Calculated properties

As measured, GaP (F-43m) has a bulk modulus of 89.3 GPa.
Task: estimate the r2SCAN result for wurtzite GaP (P63mc).
Answer: bulk modulus 87 GPa

Task: estimate the r2SCAN result for a (121)-oriented Sc6Ni2Rh surface (Immm, orthorhombic) (non-spin-polarized).
Answer: surface energy 1.5 J/m2

Task: estimate the r2SCAN result for SrCaO2 (P4/mmm, tetragonal).
Answer: volume 16 Å³/atom

Task: estimate the HSE06, with r2SCAN's spin-orbit correction result for LaSiTe3 (P21/c).
Answer: calculated band gap in the cell 1.83 eV

Measurements on Na2Mo3Te3O16 (C2) find a band gap of 2.95 eV.
Task: estimate the HSE06 result for Na2Mo3Te3O16 (C2, monoclinic).
Answer: calculated least direct gap 3.80 eV and calculated band gap with spin-orbit coupling 3.68 eV

Q: What does r2SCAN give for Ti3C2 MXene (P63/mmc, hexagonal)?
A: The energy of formation is -0.8 eV/atom.

Q: What does r2SCANh give for Ca4Sn3O10 (Cmce, orthorhombic)?
A: The net moment is 0.0 μB/atom.

Q: What does r2SCAN+U give for Na3Cu(CO3)(PO4) (P21/m, monoclinic)?
A: The net moment is 0.0 μB/atom.

Task: estimate the r2SCAN result for Ba5Hg (C2/m, monoclinic).
Answer: shear modulus 7 GPa and Young's modulus 16 GPa

Q: What does r2SCAN+DMFT at 600 K with a fixed double counting, paramagnetic give for NbNi2Se3 (P21/m, monoclinic)?
A: The paramagnet's gap by DMFT is 0.0 eV, the mass enhancement by DMFT is 1.42, the instantaneous local moment by DMFT is 1.684 μB and the lasting local moment by DMFT is 0.19 μB.

Q: What does r2SCAN+rVV10 give for the (20-1) surface of NaAgCdS2 (P2/m)?
A: The surface energy is 0.5 J/m2.

Q: What does PBEsol give for Cr2GaC MAX phase (P63/mmc, hexagonal) (remark: the magnetic order is undecided)?
A: The net moment is 0.0 μB/atom.

Task: estimate the r2SCAN result for a (311)-oriented TaNbTc2 surface (Fm-3m, cubic).
Answer: surface energy 3.4 J/m2

Task: estimate the r2SCAN result for a (101)-oriented InOF surface (Fddd, orthorhombic).
Answer: surface energy 0.9 J/m2

Task: estimate the r2SCAN result for ScNi3Ge2 (P63/mmc, hexagonal).
Answer: net moment 0.0 μB/atom

Q: What does r2SCAN+DMFT at 600 K with a fixed double counting, paramagnetic give for V3CAs (Cmcm, orthorhombic)?
A: The paramagnet's gap by DMFT is 0.0 eV, the mass enhancement by DMFT is 1.25, the electronic heat capacity coefficient γ by DMFT, per formula unit is 9.9 mJ/(mol K²), the largest instantaneous local moment along one axis by DMFT is 1.81 μB and the paramagnet's largest lasting local moment along one axis by DMFT is 0.18 μB.